Computed values

crystal	space group	system	functional	average volume per atom [A^3/atom]	lab value
CoNi4Al5	P4/mmm	-0.5% uniaxial strain along [100]	EAM (force field)	11.4	-
TlAlPAs	R3m	-	GGA-PBE	25.9	-
AlInN2	R-3m	+0.75% uniaxial strain along [0001]	SCAN	10.4	-
rhombohedral ordered InTe0.5Se0.5	R3m, no. 160	-	PET-OMAD-S+D3(BJ) (machine-learned potential)	29.8	-
Co2NiSi6	I4/mmm	-	GFN1-xTB (tight binding)	14.0	-
monoclinic Al2 Ga1 N4 Sc1	Cm, no. 8	at 5 GPa	SevenNet-l3i5 (machine-learned potential)	11.6	-
tetragonal Au2 Hf1	I4/mmm, no. 139	-	SevenNet-l3i5 (machine-learned potential)	18.8	-
monoclinic Pt1 S4 Zr1	P2/m, no. 10	-	PET-OMAD-S+D3(BJ) (machine-learned potential)	18.3	-
monoclinic Cd1 Cr2 O6 Y1	Pm, no. 6	-	PBE+U	11.2	-
hexagonal Mo1 Se1 Te1	P63mc, no. 186	-	LDA	21.6	-
beta-magnesium arsenide	P-3m1, no. 164	+1% biaxial strain in the (10-10) plane	PBE+D3(BJ)	21.3	unstrained Mg3As2 (Pn-3m): volume 22.70 Å³/atom (diffraction)
monoclinic C4 Mo1 Ta2 V1	C2/m, no. 12	+1% biaxial strain in the (001) plane	GGA-PBEsol	10.4	-
cubic Co1 Mn1 S1	P-43m, no. 215	-	SevenNet-l3i5 (machine-learned potential)	13.0	-
γ′-Ni3Al	Pm-3m	at 4 GPa	EAM (force field)	10.8	-
tetragonal Bi2 Ca1 Mn1	P4/nmm, no. 129	+3.6% biaxial strain in the (100) plane	MACE-MPA-0 (machine-learned potential)	29.3	unstrained Bi2 Ca1 Mn1 (P4/nmm): volume 28.05 Å³/atom (diffraction)
BaCaTi2O6	P4/mmm	-	GGA-PBEsol	12.0	-
rhombohedral Al1 O6 Sc3	R-3, no. 148	-	LDA	10.5	-
trigonal sulphur	P3221, no. 154	-1.5% uniaxial strain along [1-100]	PET-MAD-S 1.6+D3(BJ) (machine-learned potential)	24.9	unstrained S (Fddd): volume 25.76 Å³/atom (298 K, diffraction)
Li4SbVO6	C2	-	GGA-PBE	9.6	-
cubic perovskite strontium molybdate(IV)	-	-	GGA-PBE	12.8	-
tetragonal BTO	I4/m, no. 87	+1% biaxial strain in the (001) plane	GGA-PBE	15.9	unstrained BaTiO3 (R3m): volume 12.85 Å³/atom (diffraction)
rhombohedral Al1 B1 N2	R3m, no. 160	+2% biaxial strain in the (0001) plane	GGA-PBEsol	8.5	-
monoclinic ordered W0.75Mo0.25O3	Cm, no. 8	at 7.5 GPa	r²SCAN	13.5	-
romarchite (stannous oxide)	-	-	PBE+D3(BJ)	17.5	volume 17.48 Å³/atom (diffraction)
monoclinic Al1 Ga4 In1 P6	Cm, no. 8	+1% biaxial strain in the (100) plane	PET-OMAD-S (machine-learned potential)	21.3	-
cubic strontium nickel tungstate	Fm-3m, no. 225	-0.8% biaxial strain in the (111) plane	MACE-MPA-0 (machine-learned potential)	12.7	unstrained Sr2NiWO6 (I4/m): volume 12.22 Å³/atom (diffraction)
orthorhombic Hf1 Se4 Sn1	Cmmm, no. 65	-	rSCAN	26.6	-
tetragonal As1 Au1 Li2 Te4	P-42m, no. 111	-	SevenNet-l3i5 (machine-learned potential)	29.9	-
monoclinic Ag1 Ni5 Sn2	Pm, no. 6	-	LDA	12.9	-
hexagonal germania	-	-	GGA-PBEsol	13.6	volume 13.54 Å³/atom (298 K, diffraction)
In3Ga2P5	I-4m2	-1.2% uniaxial strain along [100]	PET-MAD-S 1.6 (machine-learned potential)	23.3	-
trigonal Cd1 Mg1 O4 Zn2	P3m1, no. 156	at 4 GPa	LDA	12.1	-